First-principles data

crystal; space group; system; experimental value; functional; result
FeO (ferrous oxide); I4/mmm; -; FeO (Fm-3m): density 6 g/cm³ (300 K); r²SCAN+U; "calculated density 5.75 g/cc; formation energy with respect to competing phases 28 meV/atom"
SrAl₂Se₄; Cccm; -; -; r²SCAN+rVV10; "calculated density 4.09 g/cc; formation energy with respect to competing phases -78 meV/atom; cohesive energy Ec 4.36 eV atom⁻¹"
Ca₃N₂ (tricalcium dinitride); R3̄c; -; -; HSE; cell volume per atom 18.1 Å³/atom
CrSi₂ (chromium disilicide); Cccm; NSP calculation; CrSi2 (P6422): volume 12.02 Å³/atom (diffraction); r²SCAN; cell volume per atom 11.6 Å³/atom
Lu3Pt5Be2Al4; Immm; -; -; r²SCAN; "calculated density 11.94 g/cc; formation energy with respect to competing phases 35 meV/atom; cohesive energy Ec 5.61 eV atom⁻¹; DOS(EF) 0.34 per eV per atom"
Rb₂AuSn; Cmcm; -; -; r²SCAN; net magnetic moment μ 0.05 μB per atom
W₂Te₃S; Pm; -; -; r²SCAN+rVV10; formation energy from the elements -0.27 eV atom⁻¹
chalcopyrite CuBS₂; -; -; optical gap 3.61 eV (at an unstated temperature, by diffuse reflectance, on a powder); HSE; theoretical bandgap energy 2.77 eV
BiThO₂F₃; P2₁/m; -; -; HSE; theoretical bandgap energy 4.80 eV
Ba₂PbWO₆; I4/m; -; -; HSE; theoretical bandgap energy 3.14 eV
BaCo₂O₄; Ima2; -; -; r²SCAN+U; "max. atomic moment 2.72 μB; magnetization 0.00 T; E(lowest non-FM order) − E(FM) -259 meV per magnetic atom"
NH₄(HF)₂F; Imm2; -; -; HSE; theoretical bandgap energy 9.34 eV